Computed values

layered perovskite Sr2VO4, +1.5% (110) biaxial strain, out-of-plane dimension fixed by r2SCAN => density of states within about 0.2 eV of the Fermi energy 0.291 states/eV per atom, DOS spin polarization near EF 98.60 %, maximum local spin moment 1.007 μ_B, ΔE vs. the undeformed cell 5.589 meV per atom, mean biaxial stress (tension positive) 4.660 GPa
CoAg (Pm-3m, No. 221) by PBE => average volume per atom 14.5 Å³/atom
MgCd2ZnO4 (Amm2, No. 38) by PBEsol => a-axis length 3.374 Å, unit cell dimension b 6.730 Å, length of lattice vector c 9.802 Å, D_calc 5.649 g/cc, average nearest-neighbour interatomic distance 2.034 Å
ordered W0.5Mo0.5S2, atomically thin sheet, uniaxially strained by +0.75% along a shortest lattice vector by PBE => IP 5.81 eV
Li4Fe3CoO8 (R-3m, No. 166), uniaxially strained by +1% along [0001] by PBEsol => a-axis length 5.760 Å, length of lattice vector c 14.54 Å, D_calc 4.556 g/cc, average nearest-neighbour interatomic distance 2.002 Å, shortest center-to-vertex distance in the Co coordination polyhedron 1.937 Å, maximum first-shell Co–neighbour separation r_max 1.937 Å
GeZnO2 (P4mm, No. 99) by r2SCAN (remark: doubtful: it includes the strain energy of another functional's geometry) => heat of formation -1.12 eV atom⁻¹
Ge3Si3N8 (P-6), +3% biaxial strain in the (0001) plane, other dimensions held by PBEsol (remark: doubtful) => hole effective mass mh* harmonically averaged over directions 2.199 mₑ, ΔE vs. the undeformed cell 30.60 meV per atom
MnAl2O4 spinel (Fd-3m) by CHGNet 0.3.0 (machine-learned potential) (remark: not the ground state) => average volume per atom 10.2 Å³/atom
WAsBr (P-6m2) by LDA => density of states within about 0.2 eV of the Fermi energy 0.766 states/eV per atom
NaHF2 (R-3m, No. 166) by RPBE => heat of formation -2.30 eV atom⁻¹ [expt.: formation enthalpy -216.6 kcal/mol (298 K)]
AgGa2 (P4/mmm, No. 123) by PET-OMat-S (machine-learned potential) => average volume per atom 18.7 Å³/atom
Ti3Mo5CN7 (Cm, No. 8), +3.6% (010) biaxial strain, out-of-plane dimension fixed by PET-OMAD-S (machine-learned potential) => ΔE vs. the undeformed cell 57.53 meV per atom, mean biaxial stress (tension positive) 24.22 GPa
Y2Si3P4O3 (P-421m, No. 113) by SevenNet-0 (machine-learned potential) => heat of formation -1.49 eV atom⁻¹
ZrMo3Fe3Sn6 (Cmm2, No. 35), cell parameters taken from ZrMo3Fe3Ge6 by PBE => density of states within about 0.4 eV of the Fermi energy 0.640 states/eV per atom, DOS spin polarization near EF -22.31 %, maximum local spin moment 2.015 μ_B
AuCu3OS (R3m, No. 160) by PBE+U+D3 (remark: doubtful: it relaxed to a cell whose proportions differ from the given one's by over 8%) => elastic constant C13 75.95 GPa, elastic constant C33 78.73 GPa, elastic constant C44 2.90 GPa, Poisson's ratio νH in the Hill approximation 0.473, longitudinal wave velocity of the polycrystalline aggregate 3.625 km/s, transverse wave speed cT in a polycrystalline solid 0.823 km/s
Li4Cu2Fe2O7 (C2/c) by r2SCAN => calculated k-mesh bandgap (can be wider than the actual bandgap, values under 0.1 eV given as 0) 1.10 eV
tetragonal SrSnO3 (I4/mcm) by PBEsol+U => average volume per atom 13.3 Å³/atom [expt.: SrSnO3 (Pnma): volume 13.07 Å³/atom (diffraction)]
Ta3Al5 (Pmmm, No. 47), +1% (001) biaxial strain by PET-OMat-S (machine-learned potential) => ΔE vs. the undeformed cell 1.853 meV per atom, mean biaxial stress (tension positive) 1.777 GPa
MnFe2Al (I4/mmm) by LDA (remark: doubtful: it includes the strain energy of another functional's geometry) => heat of formation -0.23 eV atom⁻¹
BaSr2Hf3O9 (P4/mmm, No. 123) by mBJ => electron effective mass 0.56 mₑ
RuPt (P-6m2, No. 187), at p = 8 GPa by LDA => density of states within about 0.2 eV of the Fermi energy 1.259 states/eV per atom, Fermi velocity averaged over the Fermi surface 3.901 10⁵ m/s
hcp Fe, uniaxially strained by +3% along [11-20] by PET-OMAD-S (machine-learned potential) => ΔE vs. the undeformed cell 11.49 meV per atom, axial stress under uniaxial loading (tensile positive) 11.94 GPa
D022 MoAl3 by r2SCAN => average volume per atom 14.9 Å³/atom [expt.: MoAl3 (Cm): volume 15.11 Å³/atom (diffraction)]
cubic HfO2 (Fm-3m, No. 225) by MACE-MPA-0+D3(BJ) (machine-learned potential) => Debye temperature ΘD from the average sound velocity 496.0 K [expt.: HfO2 (P21/c): Debye temperature 484 K (polycrystal, from elastic constants, from sonic-resonance elastic moduli)]